DFT results

* tetragonal Cu2Ni3Co (space group P4mm, No. 99), (110) facet, 3.5-Å-thick slab: DFT-HSE06 (remark: doubtful: the cells may be in different spin or electronic states, so their differences needn't come from the stated change) total magnetic moment per atom 0.81 μ_B/atom
* GdPtP (space group P-6m2), (11-20) surface, 6.2 Å film: DFT-HSE06 (remark: doubtful: it includes the strain energy of another functional's geometry) surface energy σ 1.48 J/m^2
* Ba3Cu2Fe2O5Se2 (space group I4/mmm), neutral Se vacancy, 28-atom cell, from the pure elements: DFT-PBEsol (remark: not the ground state) ΔEf 2.78 eV
* tetragonal zirconium monosulfide (space group P4/nmm, No. 129): DFT-r2SCAN lattice constant a 3.601 Å, cell parameter along the c axis 5.555 Å [lab value: a = 3.55, c = 6.31 Å (diffraction)]
* Mg2NiAg (space group P4/mmm), (110) surface, 6.5 Å film: DFT-PBEsol (remark: doubtful) mean density of states in a window of roughly ±0.2 eV centred on EF 0.480 states/eV per atom
* SnInPd4Ca2, (10-10) thin film, ca. 8 Å thick: mBEEF mean density of states in a window of roughly ±0.2 eV centred on EF 0.461 states/eV per atom
* monoclinic Al5InAs6 (space group C2, No. 5): DFT-r2SCAN lattice constant a 12.84 Å, unit-cell edge length b 5.746 Å, cell parameter along the c axis 8.123 Å
* Ga6P5Sb (space group Cm), (010) surface, 5.9 Å film: mBEEF calculated energy gap 0.20 eV
* rhombohedral Zr4O (space group R-3, No. 148), neutral native Zr interstitial (Zr_{i}), supercell size: 30 atoms: DFT-r2SCAN maximum displacement of a host atom from its unrelaxed position 0.675 Å
* tetragonal CuNiYSi2 (space group I-4m2, No. 119), neutral Si vacancy (V_{Si}), supercell size: 25 atoms: DFT-HSE06 mean density of states in a window of roughly ±0.4 eV centred on EF 0.356 states/eV per atom
* hexagonal Ta4CN3 (space group P-6m2, No. 187), (11-20) facet, 4.4-Å-thick slab: DFT-PBEsol surface energy σ 3.40 J/m^2
* hexagonal VTi3C2 (space group P6_3/mmc, No. 194), W on the vanadium site (W_{V}), site fraction 1/8: DFT-r2SCAN (remark: doubtful) spin polarization near the Fermi level 10.24 %, net magnetic moment of the simulation cell (spin only) 9.693 Bohr magnetons, highest spin magnetic moment among all atomic sites 2.692 Bohr magnetons
* monoclinic ordered SrZn0.5Hg0.5O2 (space group P2/m, No. 10): DFT (LDA) (remark: doubtful: it includes the strain energy of another functional's geometry) E_mix (ref. SrZnO2 and SrHgO2, both R-3m) 7.857 meV atom⁻¹
* rhombohedral Bi2PdSrO6 (space group R3, No. 146), Pt on the Pd site (Pt_{Pd}), site fraction 1/4: r2SCAN+D3(BJ)-ATM (remark: doubtful: the cells may differ in a second way, such as a distortion that only some of them made, so their differences needn't come from the stated change) substitution energy E_sub -0.60 eV
* monoclinic Ni2HfTe3 (space group C2/m, No. 12), (001) facet, 7.1-Å-thick slab: DFT-PBEsol surface energy σ 0.48 J/m^2
* SrCaAu2Ga2 (space group P-3m1), (11-20) surface, 9.1 Å film: DFT-r2SCAN surface energy σ 0.95 J/m^2
* trigonal ScSiTe3 (space group P-31m, No. 162): r2SCAN+rVV10 (remark: doubtful: it includes the strain energy of another functional's geometry) heat of formation -0.80 eV/atom
* CuTiHf, (110) thin film, ca. 11 Å thick: vdW-DF-cx calculated energy gap 0.00 eV
* tetragonal Au2Ta3 (space group I4/mmm, No. 139), (001) facet, 7.6-Å-thick slab: DFT (LDA) (remark: doubtful: it includes the strain energy of another functional's geometry) surface energy σ 2.13 J/m^2
* orthorhombic Mg3Rb2GeP4 (space group C222, No. 21): DD-RSH-CAM calculated widest gap in the density of states around EF 1.990 eV, calculated E_gap (HOMO-LUMO) 1.990 eV
* Mg2Ga (space group P-62m), Li substituting for Mg (next to 6 Ga and 6 Mg), 1 in 24: DFT-PBEsol substitution energy E_sub -0.35 eV
* tetragonal AlPtCoIr (space group P4mm, No. 99): DFT-HSE06 (remark: doubtful: it includes the strain energy of another functional's geometry) heat of formation -0.73 eV/atom
* tetragonal Al4CoMn3 (space group P4/mmm, No. 123): MVS (remark: doubtful) mean density of states in a window of roughly ±0.4 eV centred on EF 0.553 states/eV per atom, spin polarization near the Fermi level -23.40 %, highest spin magnetic moment among all atomic sites 3.165 Bohr magnetons
* tetragonal PdPt4Fe5 (space group P4/mmm, No. 123), (110) facet, 7.6-Å-thick slab: HSE03 calculated energy gap 0.00 eV
* SrCa2Zn2 (space group Cmmm): DFT-PBEsol lowest Γ-point phonon frequency excluding acoustic modes (imaginary reported as negative) 70.30 cm-1
* monoclinic Nb2HfTe6 (space group C2/m, No. 12): rVV10 heat of formation -0.46 eV/atom
* AuAsTe (space group C2/m), (001) surface, 11.8 Å film: DFT-PBEsol workfunction 4.74 eV
* ZnNiIrSr, (11-20) thin film, about 8 Å thick, with ruthenium in place of the outermost iridium: DFT-PBEsol workfunction 3.82 eV
* CuPdCa3, (010) thin film, around 8 Å in thickness, indices relative to the ordered structure's axes, outermost Ca exchanged for Sr: DFT-PBEsol mean density of states in a window of roughly ±0.2 eV centred on EF 0.577 states/eV per atom
* Zr2Nb2Ru (space group R3m): revTPSS mean density of states in a window of roughly ±0.4 eV centred on EF 1.001 states/eV per atom
* monoclinic ordered Mg0.5Hg0.5Se0.25S0.75 (space group Pm, No. 6): DFT-PBEsol (remark: doubtful) one-third of the trace of the high-frequency dielectric tensor 6.888, n∞ (orientational average) 2.624
* hexagonal CrLiRbO4 (space group P6_3, No. 173), Zn on the Li site (Zn_{Li}), site fraction 1/6: DFT-HSE06 calculated widest gap in the density of states around EF 3.357 eV, net magnetic moment of the simulation cell (spin only) 1 Bohr magnetons, highest spin magnetic moment among all atomic sites 0.382 Bohr magnetons